Calculated properties

| compound | space group | case | lab value | method | result |
|---|---|---|---|---|---|
| ZnGaSbTe | R3m | - | - | PET-MAD-S 1.6 (machine-learned potential) | formation energy -0.39 eV per atom |
| CeFeGe3 | I4mm | at 5 GPa | - | r2SCAN | volume 17.2 Å³ per atom |
| V3Ru | Immm | - | - | PBEsol | density of states within about 0.2 eV of the Fermi level 0.647 states/eV per atom; mean Fermi velocity 4.440 10⁵ m/s |
| TiVMoTe<sub>6</sub> | Cm | - | - | r²SCAN+rVV10 | volume 26.0 Å³ per atom |
| V<sub>2</sub>Pt<sub>3</sub>Zn | P4/mmm | uniaxial [001] strain of +1.5% | - | PBEsol+DMFT | largest lasting moment of a d shell in the paramagnet 0.389 μB; largest instantaneous moment of a d shell 1.952 μB; mass enhancement of the quasiparticles 1.362 |
| D019 Fe<sub>3</sub>Sn | P6<sub>3</sub>/mmc | uniaxial [1-100] strain of +0.5% | Fe3Sn (P63/mmc): net moment 1.7 μB/atom (at 2 K, by SQUID magnetometry, on a single crystal) | PBEsol | net magnetic moment 1.64 μB per atom |
| ScAuGe | P6<sub>3</sub>mc | uniaxial [11-20] strain of +1% | unstrained ScAuGe (P63mc): volume 18.34 Å³/atom (diffraction) | r2SCAN | volume 18.7 Å³ per atom |
| Rh<sub>2</sub>AlSi<sub>2</sub> | P-3m1 | - | - | PBEsol+DMFT | largest lasting moment of a d shell in the paramagnet 0.037 μB; largest instantaneous moment of a d shell 1.115 μB; mass enhancement of the quasiparticles 1.032 |
| ordered Cd<sub>0.5</sub>Zn<sub>0.5</sub>SiAs<sub>2</sub> | I-4 | (100) plane strained biaxially by +2% | - | HSE06 | lattice constant c 11.20 Å; density 4.753 g/cm³; mean distance to the nearest neighbour 2.427 Å; shortest distance from Zn to its first shell of neighbours 2.511 Å; longest distance from Zn to its first shell of neighbours 2.520 Å; strain normal to the (100) plane -1.871 % |
| TaZrLa$_{2}$Ge$_{2}$ | Immm | - | - | PBEsol | density of states within about 0.2 eV of the Fermi level 0.932 states/eV per atom; shear modulus (Hill average) 29.39 GPa; Young's modulus (Hill average) 77.53 GPa; Poisson's ratio (Hill average) 0.319; longitudinal speed of sound in a polycrystal 3.669 km/s; transverse speed of sound in a polycrystal 1.892 km/s |
| Zr2Pt2Se7Te | P3m1 | +1% uniaxial strain along [1-100] | - | r²SCAN+D3(BJ) | volume 24.0 Å³ per atom |
| InB4P4Sb | I-4 | - | - | DD-r²SCANH | calculated band gap 1.65 eV |
| Al4GaN5 | R-3m | - | - | HSE06 | elastic Debye temperature 1082 K |
| GeHfO<sub>3</sub> | P2<sub>1</sub>/m | - | - | PBEsol | formation energy -2.56 eV per atom |
| ZrPd<sub>2</sub>Zn<sub>3</sub> | P4mm | at the lattice parameters of TiPd<sub>2</sub>Zn<sub>3</sub> | - | r2SCAN | lowest optical phonon at the zone centre (negative if imaginary) 88.23 cm⁻¹ |
| CdSnO<sub>3</sub> (cadmium metastannate) | R-3c | - | CdSnO3 (perovskite): band gap 3.0 eV | DD-r²SCANH | calculated band gap 3.41 eV |